Computed values

HSE06 gives Ca2ZrTiO6 in P4/mmm, #123 a computed smallest direct gap of 3.566 eV. HSE06@PBE predicts that MgCdZnSe3 in P3m1, #156 has a computed smallest direct gap of 1.785 eV. PBEsol gives Pb2BiTaO6 in Amm2 (-3% biaxial strain in the (100) plane) a computed smallest direct gap of 1.352 eV. HSE06@PBE predicts that Al4Sb3As in Amm2, #38 has a computed smallest direct gap of 1.004 eV. HSE06 predicts that cinnabar mercury telluride has a computed smallest direct gap of 1.293 eV. When HgTe (F-43m) is measured, the band gap is 0 eV (a semimetal, at an unstated temperature). PBEsol predicts that Mg4ZrN4 in P-43m, #215 has a computed smallest direct gap of 2.842 eV. PBEsol gives C7Si in P3m1 a computed smallest direct gap of 3.047 eV. PBE+D3(BJ) predicts that Hf2ZrS5Se in P3m1, #156 (+1.5% (0001) biaxial strain) has a computed smallest direct gap of 1.068 eV. PBE0@PBE gives GeBi2Sb2Te7 in P3m1 (-2.4% biaxial strain in the (0001) plane, other dimensions held) (remark: doubtful: the step to a band edge, which was taken from another method's bands, may not hold here) a computed smallest direct gap of 0.863 eV. HSE06@PBE gives Ga2AlAs3 in I-4m2, #119 a computed smallest direct gap of 1.626 eV. HSE06@PBE predicts that InGaN2 in P6_3mc, #186 (under 4 GPa pressure) has a computed smallest direct gap of 1.394 eV. In the lab, In0.5Ga0.5N (alloy, wurtzite, P63mc) shows a band gap of 1.75 eV (film, 295 K, optical absorption). HSE06@PBE predicts that chalcopyrite magnesium silicon nitride in I-42d, #122 (uniaxial [001] strain of +1%) has a computed smallest direct gap of 4.998 eV. In the lab, MgSiN2 (Pna21) shows a smallest direct gap of 6.35 eV (film, optical transmittance).